Calculated properties

CoMnP (Pnma); PBEsol; unit-cell parameter a 5.773 Å; lattice constant b 3.413 Å; unit cell dimension c 6.596 Å; mass density 7.403 g/cm^3; mean NN distance 2.230 Å; average distance from Mn to its 13 nearest neighbors 2.599 Å [observed: a = 5.947, b = 3.504, c = 6.726 Å (diffraction, on the paper's own axes)]
LiCl (R-3m), under +1% of biaxial strain in the (111) plane; PBEsol; unit-cell parameter a 3.614 Å; unit cell dimension c 8.727 Å
(111) LaB₆ surface (Pm3̄m), 9.5 Å thin film; LDA; calculated band gap 0.00 eV
NiMnPtPdCo₂Fe₂ (R3m); r2SCAN+rVV10; N(E) within ~0.4 eV of EF 0.787 states/eV per atom; spin polarisation in the vicinity of the Fermi level -59.88 %; largest atomic spin magnetic moment 3.631 μ_B
(100) Mo₃Ti₂ surface (C2/m), 6.3 Å thin film; LDA (remark: doubtful: it includes the strain energy of another functional's geometry); surface energy σ 2.66 J/m2
rocksalt ScN (Fm3̄m); PBE; V/N 11.5 A^3/atom [observed: volume = 11.46 Å³/atom (diffraction)]
orthorhombic WTe₂, 2D form, thickness of 2 layers; PBE+D3(BJ); work function Φ 4.36 eV [observed: WTe2 (Pmn21): work function = 4.9 eV ((001) face, laser ARPES)]
half-Heusler ScAuSn (F-43m), Mn substituting for Sc, 1 in 8; r2SCAN+rVV10 (remark: doubtful: the moment doesn't fit the electron count, so bands are partly filled on this k-mesh); total spin moment per cell 4.222 μ_B; largest atomic spin magnetic moment 4.379 μ_B
MoSSe (Cm), 2D form, thickness of 4 layers; PET-OMat-S+D3(BJ) (machine-learned potential); cleaving energy 0.56 J/m2
BaAg2SnS4 (I222), Bi substituting for Sn, 1 in 4; r²SCAN; substitutional energy 1.69 eV
Cs2PtCl3F3 (Fmm2), neutral Pt vacancy, 36-atom cell, from the pure elements; PBEsol (remark: doubtful: the cell's symmetry or starting geometry may have kept it from a lower structure); formation enthalpy 4.48 eV
TaTe₄ (P4/mcc); r²SCAN; V/N 30.3 A^3/atom [observed: TaTe4 (P4cc): volume = 28.89 Å³/atom (diffraction)]
(110) CoMnTaSc surface (P4mm), 6.5 Å thin film; r²SCAN (remark: doubtful); work function Φ 4.24 eV
(112̄0) AlInNSb surface (P3m1), 7.7 Å thin film; r²SCAN; surface energy σ 0.17 J/m2
(100) SnHfO₄ surface (Cmmm), 10.2 Å thin film; LDA; calculated band gap 1.11 eV
(010) SiO₂ surface (Cc), 4.4 Å thin film; PBE+D3; VBM depth below vacuum 8.32 eV [observed: SiO2 (amorphous): ionisation energy = 9.4 eV]
PbMgO₂ (P4mm), 2D form, thickness of 2 layers; rev-vdW-DF2 (remark: doubtful); VBM depth below vacuum 4.69 eV
PtNiSi2 (Pmc21), neutral Si-on-Ni antisite, 32-atom cell; RPBE; N(E) within ~0.4 eV of EF 0.300 states/eV per atom
L12 Fe3Pt (Pm-3m), (111) surface, 8.6 Å film; PET-OMat-S (machine-learned potential); surface energy σ 1.96 J/m2
ThOs2Si2 (I4/mmm), (100) surface, 6.3 Å film; r²SCAN; work function Φ 4.28 eV
ScLaO₃ (P2₁/m); MACE-MPA-0 (machine-learned potential); V/N 16.3 A^3/atom [observed: ScLaO3 (Pnma): volume = 13.31 Å³/atom (diffraction)]
(110) Al₄CuPt surface (Cmme), 4.5 Å thin film; r²SCAN (remark: doubtful: it includes the strain energy of another functional's geometry); surface energy σ 1.22 J/m2
Ga₂NP (P3m1), neutral vacancy on the nitrogen sublattice (site 1 of 2), vs. pure elements, 32 atoms/cell; PET-OMat-S (machine-learned potential); formation enthalpy 2.17 eV
ScMg₃, (111)-oriented slab, thickness ~8 Å, Pt replacing the outermost Mg atoms; revPBE; work function Φ 3.54 eV
AlMoNbC (P6̄m2); PET-OMAD-S (machine-learned potential); elastic tensor component C44 133.7 GPa; Poisson's ratio from the Hill-averaged bulk and shear moduli 0.243
Ag₄La₃Li (Im3̄m); PW91; E_form -0.13 eV per atom
Ca2SnGe (Amm2); PET-OMat-S (machine-learned potential); B0 40 GPa
cubic CdS (F4̄3m), neutral vacancy on the cadmium sublattice, 32-atom supercell, Cd-rich conditions; PBE; formation enthalpy 4.05 eV
Zn₂HgMg₂Te₅ (R3m); RPBE (remark: doubtful: it includes the strain energy of another functional's geometry); E_form -0.54 eV per atom
(001) rocksalt CaTe surface (Fm3̄m), 15.7 Å thin film; HSE06; calculated direct gap Eg,dir 2.451 eV
Ge₉Si (R3m), substitutional antimony impurity at the germanium site (site 4 of 9), 1 in every 36 substituted; LDA (remark: doubtful); substitutional energy 0.82 eV
A15 AlMo₃; PBE; V/N 15.3 A^3/atom